Simulation summary

Q: What does HSE06 give for ZrVCN in P4/mmm (on the lattice of ZrNbCN)?
A: The theoretical E_g is 0.0 eV.

Task: estimate the LAK result for orthorhombic NbWV2O8 in Cmm2 (remark: doubtful: it includes the strain energy of another functional's geometry).
Answer: formation energy from the elements -2.6 eV per atom

Q: What does PBE give for beta-NaS ((0001) in-plane biaxial strain of +3%)?
A: The mean atomic volume is 24 Å3/atom.
In the lab, unstrained NaS (R-3m) shows a volume of 26.23 Å³/atom (diffraction).

Task: estimate the PET-OMAD-S (machine-learned potential) result for orthorhombic RuW2NbO8 in Cmmm (uniaxial strain ε = +3% along [001]).
Answer: mean atomic volume 11 Å3/atom